Computed values

crystal & space group & case & lab value & functional & result \\
\hline
copper tin oxide CuSnO$_{2}$ & P4mm & Ga$_{\mathrm{Cu}}$, 12.5% Ga doping & - & rev-vdW-DF2 & lattice parameter along the a axis 3.839 Å; lattice parameter c 4.362 Å; average of the 4 shortest interatomic distances from the doping site 1.934 Å; per-atom volume change ΔV/V$_{0}$ 0.606 % \\
TiWBSe & P$\bar{6}$m2 & Cl$_{\mathrm{Se}}$ (next to 6 W), sublattice concentration 1/8 & - & GGA-PBEsol & lattice parameter along the a axis 3.285 Å; lattice parameter c 11.77 Å; average of the 6 shortest interatomic distances from the doping site 2.795 Å; per-atom volume change ΔV/V$_{0}$ 0.310 % \\
barium cadmium phosphide BaCd$_{2}$P$_{2}$ & P$\bar{3}$m1 & - & a = 4.402 Å (powder, Guinier X-ray diffraction) & r²SCAN & lattice parameter along the a axis 4.426 Å; lattice parameter c 7.600 Å; mass density 5.462 g/cc; average distance from each atom to its closest neighbor 2.789 Å; shortest interatomic distance d$_{min}$ 2.671 Å \\
TaS$_{2}$ (tantalum disulphide) & R$\bar{3}$m & - & a = 3.34, c = 35.94 Å (delta); TaS2 (hexagonal): density = 6.86 g/cm³ (298 K) & PBE+D3(BJ) & lattice parameter along the a axis 3.328 Å; lattice parameter c 35.20 Å; mass density 7.229 g/cc; average distance from each atom to its closest neighbor 2.466 Å; average layer-to-layer distance 5.867 Å \\
TiSi (titanium monosilicide) & Cmmm & - & - & GGA-PBE & lattice parameter along the a axis 3.657 Å; cell parameter along the b axis 4.189 Å; lattice parameter c 3.811 Å \\
wurtzite CdTe & P63mc & - & a = 4.57, c = 7.47 Å (wurtzite, 298 K) & GGA-PBEsol & lattice parameter along the a axis 4.592 Å; lattice parameter c 7.530 Å \\
tungsten molybdenum silicide WMoSi$_{4}$ & Cmmm & - & - & GGA-PBEsol & lattice parameter along the a axis 4.523 Å; cell parameter along the b axis 7.822 Å; lattice parameter c 4.523 Å; mass density 8.139 g/cc; average distance from each atom to its closest neighbor 2.591 Å; shortest interatomic distance d$_{min}$ 2.583 Å \\
zinc-blende MgSe & F-43m & - & MgSe (phase not stated): density = 4.21 g/cm³ & GGA-PBEsol & lattice parameter along the a axis 5.936 Å; mass density 3.280 g/cc; average distance from each atom to its closest neighbor 2.570 Å; shortest interatomic distance d$_{min}$ 2.570 Å \\